Calculated properties

According to r2SCAN, CoNi5Pt6 (Immm) has a total magnetic moment per atom of 0.75 μB per atom.
At the r2SCAN level, MnBAsO (Pmc2$_1$) shows a total magnetic moment per atom of 0.00 μB per atom.
At the r2SCAN level, Ca$_3$NpO$_6$ (R$\bar{3}$) shows a total magnetic moment per atom of 0.00 μB per atom.
At the r2SCAN level, U$_2$Co$_2$Sn (P4/mbm) shows a total magnetic moment per atom of 0.60 μB per atom.
At the r2SCAN level, CoTi6N3 (P21/m) shows a total magnetic moment per atom of 0.00 μB per atom.
At the r²SCAN+rVV10 level, Ba$_2$GaZrTe$_5$ (Cmc2$_1$) shows a total magnetic moment per atom of 0.00 μB per atom.
At the r2SCAN level, Rb$_3$Li$_2$AuF$_9$ (P$\bar{3}$m1) shows a total magnetic moment per atom of 0.00 μB per atom.
According to r2SCAN, Sc$_3$Zr$_3$In (P6$_3$/m) has a total magnetic moment per atom of 0.00 μB per atom.
At the r²SCAN+U level, Cs$_2$USBr$_5$ (I4mm) shows a total magnetic moment per atom of 0.00 μB per atom.
According to r2SCAN, FeZn$_7$ (Fm$\bar{3}$m) has a total magnetic moment per atom of 0.31 μB per atom.
At the r2SCAN level, Y2FeGa8 (P4/mmm) shows a total magnetic moment per atom of 0.00 μB per atom.
According to r2SCAN, CuZnAuF6 (C2/c) has a total magnetic moment per atom of 0.00 μB per atom.
At the r2SCAN level, MnPt15In4 (P4/mmm) shows a total magnetic moment per atom of 0.23 μB per atom.
According to r2SCAN, Ra$_4$LaIr$_3$O$_{12}$ (C2/m) has a total magnetic moment per atom of 0.00 μB per atom.
At the r2SCAN level, CaFeIrSi$_2$ (I$\bar{4}$m2) shows a total magnetic moment per atom of 0.00 μB per atom.
At the r²SCAN+rVV10 level, Tl$_3$U$_2$PuS$_6$ (C2/m) shows a total magnetic moment per atom of 0.00 μB per atom.
According to r2SCAN, Pb$_2$RhF$_8$ (P$\bar{1}$) has a total magnetic moment per atom of 0.09 μB per atom.
According to r2SCAN, Mn$_4$CuZnC$_2$ (P$\bar{6}$m2) has a total magnetic moment per atom of 1.29 μB per atom.
At the r2SCAN level, Y$_5$Ag (P4/mmm) shows a total magnetic moment per atom of 0.11 μB per atom.
At the r²SCAN+U+rVV10 level, Tl5V3Cl12 (P-62m) shows a total magnetic moment per atom of 0.40 μB per atom.
According to r2SCAN, Fe$_2$NiSi (P4/mmm) has a total magnetic moment per atom of 1.28 μB per atom. Measurements on Fe2NiSi (inverse Heusler, Hg2CuTi type, F-43m) find a saturation moment per atom of 1.025 μB (SQUID magnetometry).
According to r2SCAN, Ca$_2$MnPt$_4$Si$_3$ (P$\bar{4}$m2) has a total magnetic moment per atom of 0.00 μB per atom.
According to r2SCAN, KCuMnS$_3$ (P2$_1$/m) has a total magnetic moment per atom of 0.00 μB per atom.
At the r2SCAN level, NiPd$_2$ (Immm) shows a total magnetic moment per atom of 0.53 μB per atom.